* YGaAl2N4 (P3m1): MACE-MPA-0 (machine-learned potential) (remark: without LO-TO splitting) highest Γ-point phonon frequency 732 1/cm
* H2NiO2 (P-3m1), +1.5% biaxial strain in the (0001) plane, other dimensions held: vdW-DF-C09 (remark: without LO-TO splitting) highest Γ-point phonon frequency 3456 1/cm; vs lab value: unstrained H2NiO2 (beta, brucite type, P-3m1): highest zone-centre phonon = 3636 cm⁻¹ (powder, 300 K, FTIR transmission)
* Cu2SnAg (P-6m2): PBE (remark: without LO-TO splitting) highest Γ-point phonon frequency 246 1/cm
* fully lithiated graphite (LiC6), +3% (0001) biaxial strain: PET-OMAD-S (machine-learned potential) (remark: without LO-TO splitting) highest Γ-point phonon frequency 1234 1/cm; vs lab value: unstrained LiC6 (P6/mmm): highest zone-centre phonon = 1595 cm⁻¹ (Raman)